DFT results

According to HSE, a (11-20) slab of ScYN2 (thickness: approx. 8 Å) has a computed min. direct gap of 1.901 eV. According to SevenNet-0+D3(BJ) (machine-learned potential), a neutral Li interstitial in rock-salt NaF in Fm-3m (32-atom cell, F-rich) has an E_f of -0.5 eV. According to GGA-PBEsol, a substitutional O impurity at the N site (O(N)) (next to 3 Hf and 3 Zr) in HfTaZrN3 in P3m1 (16.7% O-doped) has a lattice parameter along the a axis of 3.156 Å, a cell length c of 7.776 Å, a doped-site bond distance d_avg, averaged over the 6 nearest neighbours of 2.302 Å and a per-atom volume change ΔV/V0 of 0.081 %. At the GGA-PBEsol level, K4Na2Al2As3P in Cm shows a me* of 0.16 m_0. At the SCAN level, a sheet of ScSbSe2Te in R3m (2 layers) (remark: doubtful) shows a conduction band minimum below the vacuum level of 3.8 eV. According to GLLB-SC, an isolated sheet of ordered W0.5Mo0.5S2 in C2/m (N = 4 layers) has a computed bandgap energy of 1.5 eV. Experiment gives W0.5Mo0.5S2 (alloy, P63/mmc) an optical gap of 1.87 eV (1 layer, reflectance contrast at room temperature). According to GGA-PBEsol, HfReSi in P-62m has an atomic volume of 15 Å³ per atom. At the vdW-DF-cx level, ordered Hf0.75Ti0.25N in Cm shows an average DOS within approximately ±0.4 eV of the Fermi level of 0.292 states/eV per atom. At the GGA-PBEsol level, an isolated sheet of ZrSnS2TeSe shows a mean nearest-neighbor separation of 2.644 Å, a vertical distance between the top and bottom atoms of 3.800 Å, a lattice parameter along the a axis of 7.360 Å, a b-axis length of 13.44 Å, an average distance between Se and its 3 nearest neighbours of 2.716 Å and an average distance between Te and its 3 nearest neighbours of 2.894 Å. According to PET-MAD-S 1.6 (machine-learned potential), ordered W0.2Mo0.8 in Fmmm has an atomic volume of 16 Å³ per atom. At the r²SCAN level, a (110)-oriented surface of BaFe2S3 in Cmcm (20.3 Å thin film) (remark: doubtful) shows a work function φ of 3.5 eV. At the r²SCAN+D3(BJ) level, the (100) surface of ZrTiO4 in I-4m2 (5.8 Å film) shows a surface energy of 1.0 J/m². According to GGA-PBEsol, Na3PSe4 in P-421c has a heat of formation of -0.7 eV atom⁻¹. At the LDA level, a (111)-oriented surface of cubic BaCl2 in Fm-3m (4.3 Å thin film) shows a conduction band minimum below the vacuum level of 2.2 eV. According to WC, an isolated sheet of Sn4MgCd3O8 (remark: doubtful: it includes the strain energy of another functional's geometry) has an enthalpy of mixing from the two-dimensional end members SnCdO2 and SnMgO2 of the same structure type of 3.234 meV/atom. According to GGA-PBEsol, a (100)-oriented surface of ferroelectric orthorhombic HfO2 (10.4 Å thin film) has a conduction band minimum below the vacuum level of 3.1 eV. Experimentally, HfO2 (phase not stated) has an electron affinity of 2.5 eV. At the GGA-PBEsol level, Fe2AlB2 MAB phase shows a total magnetic moment per atom of 0.5 μB per atom. Experimentally, Fe2AlB2 (Cmmm) has a saturation moment per atom of 0.48 μB (2 K, saturation magnetisation). At the GGA-PBEsol level, the (001) surface of TaSi2 in Fddd (8.7 Å film) shows a computed bandgap energy of 0.0 eV. In experiments on bulk TaSi2 (P6222), the band gap is 0 eV (a metal, no gap). According to r²SCAN, a neutral Mn-on-As antisite in LiMnAs in P4/nmm (24-atom cell) has an average DOS within approximately ±0.4 eV of the Fermi level of 0.259 states/eV per atom, a spin polarisation near the Fermi level of 14.89 %, a total magnetic moment per cell of 2.121 μB and a largest single-site spin moment (m_max) of 3.921 μB. According to WC, neutral H at an interstitial site (H(i)) in hexagonal close-packed Al (relative to the pure elements, supercell of 48 atoms) (remark: doubtful: it includes the strain energy of another functional's geometry) has an E_f of 0.6 eV. At the GGA-PBEsol level, Cr2Te3 in R-3 shows an average DOS within approximately ±0.4 eV of the Fermi level of 0.373 states/eV per atom, a spin polarisation near the Fermi level of 74.94 % and a largest single-site spin moment (m_max) of 3.152 μB. In the lab, Cr2Te3 (trigonal, Cr-deficient NiAs-type, P-31c) shows an ordered moment of 2.6 μB (for Cr, neutron diffraction). At the r²SCAN level, the (001) surface of Mg2ZnO3 in Immm (9.1 Å film) (remark: doubtful: it includes the strain energy of another functional's geometry) shows a surface energy of 2.3 J/m². According to PET-OMAD-S (machine-learned potential), a neutral Hf-on-Si antisite (site 2 of 3) in HfWSn2Si4O16 in P-4m2 (24-atom cell, from the pure elements) has an E_f of -0.4 eV. At the LDA level, a (100)-oriented surface of LiMnPO4 in I-4 (12.1 Å thin film) shows an ionization energy of 5.7 eV. According to PBEsol+D3(BJ), a neutral vacancy on the Mg sublattice (V(Mg)) in post-perovskite MgGeO3 in Cmcm (30 atoms per supercell) has a total magnetic moment per cell of 2 μB and a largest single-site spin moment (m_max) of 0.364 μB. At the MACE-MPA-0 (machine-learned potential) level, a sheet of Sn2SiGeSe4S4 shows a heat of formation of -0.3 eV atom⁻¹. At the LDA level, an isolated sheet of 2H-SnS2 (N = 2 layers) shows an ionization energy of 6.8 eV. In the lab, SnS2 (P-3m1) shows an ionisation energy of 6.44 eV (single crystal, 300 K, slight surface contamination, possible band bending, XPS). According to HSE06@PBE, an isolated sheet of WMoSe3Te in C2/m (N = 2 layers) has an ionization energy of 4.7 eV. According to MACE-MPA-0+D3(BJ) (machine-learned potential), BeSnAs2 in R3m has a lowest zone-center optical phonon frequency (negative if imaginary) of 66.17 cm^-1. According to HSE06@PBE, Li3Ga2AlO6 in C2/m has a computed bandgap energy of 6.3 eV. At the WC level, a (101)-oriented surface of CuO in P42/mmc (5.1 Å thin film) shows a surface energy of 0.8 J/m². At the PBE0@PBE level, a (001)-oriented surface of rock salt KF (10.8 Å thin film) shows a conduction band minimum below the vacuum level of 0.4 eV.